YZrCoNiSb2 in R3m, temperature: 300; r2SCAN; r2SCAN Boltzmann-transport lattice thermal conductivity κl along the best-conducting direction at 300 K: 11.33 W/m·K; direction-averaged phonon thermal conductivity of the isotopically pure crystal at 300 K from the Boltzmann transport equation with r2SCAN: 10.95 W/m·K; four-phonon contribution to the total scattering rate of heat-carrying phonons at 300 K (BTE, r2SCAN): 6.0 %; phonon mean-free-path at a normalised accumulated thermal conductivity of 0.5 at 300 K (Peierls–Boltzmann equation, r²SCAN): 28.8 nm; lattice thermal conductivity κa at 300 K from r2SCAN BTE calculations: 11.33 W/m·K; κ_lat,b (300 K, BTE, r2SCAN): 11.33 W/m·K
tetragonal Zn2SnGeP4 in No. 82, temperature: 300; r2SCAN+rVV10; r2SCAN Boltzmann-transport lattice thermal conductivity κl along the best-conducting direction at 300 K: 35.05 W/m·K; direction-averaged phonon thermal conductivity of the isotopically pure crystal at 300 K from the Boltzmann transport equation with r2SCAN: 38.39 W/m·K; four-phonon contribution to the total scattering rate of heat-carrying phonons at 300 K (BTE, r2SCAN): 10.4 %; phonon mean-free-path at a normalised accumulated thermal conductivity of 0.5 at 300 K (Peierls–Boltzmann equation, r²SCAN): 450.4 nm; lattice thermal conductivity κa at 300 K from r2SCAN BTE calculations: 35.05 W/m·K; κ_lat,b (300 K, BTE, r2SCAN): 35.05 W/m·K
chalcopyrite zinc germanium nitride, temperature: 300; r2SCAN; r2SCAN Boltzmann-transport lattice thermal conductivity κl along the best-conducting direction at 300 K: 69.38 W/m·K; direction-averaged phonon thermal conductivity of the isotopically pure crystal at 300 K from the Boltzmann transport equation with r2SCAN: 70.11 W/m·K; four-phonon contribution to the total scattering rate of heat-carrying phonons at 300 K (BTE, r2SCAN): 3.4 %; phonon mean-free-path at a normalised accumulated thermal conductivity of 0.5 at 300 K (Peierls–Boltzmann equation, r²SCAN): 313.4 nm; lattice thermal conductivity κa at 300 K from r2SCAN BTE calculations: 61.57 W/m·K; κ_lat,b (300 K, BTE, r2SCAN): 61.57 W/m·K
orthorhombic lanthanum borate in No. 62, temperature: 300; r2SCAN; r2SCAN Boltzmann-transport lattice thermal conductivity κl along the best-conducting direction at 300 K: 4.34 W/m·K; direction-averaged phonon thermal conductivity of the isotopically pure crystal at 300 K from the Boltzmann transport equation with r2SCAN: 4.57 W/m·K; four-phonon contribution to the total scattering rate of heat-carrying phonons at 300 K (BTE, r2SCAN): 6.0 %; phonon mean-free-path at a normalised accumulated thermal conductivity of 0.5 at 300 K (Peierls–Boltzmann equation, r²SCAN): 17.1 nm; lattice thermal conductivity κa at 300 K from r2SCAN BTE calculations: 4.16 W/m·K; κ_lat,b (300 K, BTE, r2SCAN): 4.04 W/m·K
monoclinic CuTeSeI in No. 14, temperature: 300; r2SCAN+rVV10; r2SCAN Boltzmann-transport lattice thermal conductivity κl along the best-conducting direction at 300 K: 1.76 W/m·K; direction-averaged phonon thermal conductivity of the isotopically pure crystal at 300 K from the Boltzmann transport equation with r2SCAN: 1.13 W/m·K; four-phonon contribution to the total scattering rate of heat-carrying phonons at 300 K (BTE, r2SCAN): 10.4 %; phonon mean-free-path at a normalised accumulated thermal conductivity of 0.5 at 300 K (Peierls–Boltzmann equation, r²SCAN): 24.7 nm; lattice thermal conductivity κa at 300 K from r2SCAN BTE calculations: 1.75 W/m·K; κ_lat,b (300 K, BTE, r2SCAN): 1.08 W/m·K
orthorhombic Ge13Se3 in No. 51, temperature: 300; r2SCAN (remark: without scattering by electrons); r2SCAN Boltzmann-transport lattice thermal conductivity κl along the best-conducting direction at 300 K: 11.44 W/m·K; direction-averaged phonon thermal conductivity of the isotopically pure crystal at 300 K from the Boltzmann transport equation with r2SCAN: 6.39 W/m·K; lattice thermal conductivity κa at 300 K from r2SCAN BTE calculations: 11.44 W/m·K; κ_lat,b (300 K, BTE, r2SCAN): 4.32 W/m·K; phonon thermal conductivity along the c axis at 300 K from r2SCAN Boltzmann transport calculations: 1.76 W/m·K
NaHgCdInTe4 in I-4, temperature: 300; r2SCAN; r2SCAN Boltzmann-transport lattice thermal conductivity κl along the best-conducting direction at 300 K: 0.66 W/m·K; direction-averaged phonon thermal conductivity of the isotopically pure crystal at 300 K from the Boltzmann transport equation with r2SCAN: 0.62 W/m·K; four-phonon contribution to the total scattering rate of heat-carrying phonons at 300 K (BTE, r2SCAN): 29.6 %; phonon mean-free-path at a normalised accumulated thermal conductivity of 0.5 at 300 K (Peierls–Boltzmann equation, r²SCAN): 17.1 nm; lattice thermal conductivity κa at 300 K from r2SCAN BTE calculations: 0.66 W/m·K; κ_lat,b (300 K, BTE, r2SCAN): 0.66 W/m·K
monoclinic silver diphosphide in No. 14, temperature: 300; r2SCAN; r2SCAN Boltzmann-transport lattice thermal conductivity κl along the best-conducting direction at 300 K: 1.59 W/m·K; direction-averaged phonon thermal conductivity of the isotopically pure crystal at 300 K from the Boltzmann transport equation with r2SCAN: 1.23 W/m·K; four-phonon contribution to the total scattering rate of heat-carrying phonons at 300 K (BTE, r2SCAN): 26.0 %; phonon mean-free-path at a normalised accumulated thermal conductivity of 0.5 at 300 K (Peierls–Boltzmann equation, r²SCAN): 19.7 nm; lattice thermal conductivity κa at 300 K from r2SCAN BTE calculations: 1.18 W/m·K; κ_lat,b (300 K, BTE, r2SCAN): 1.11 W/m·K; vs measured: thermal conductivity 1.2 W/(m K) (polycrystal, 295 K, less the electrons' part, lattice part of the measured thermal conductivity)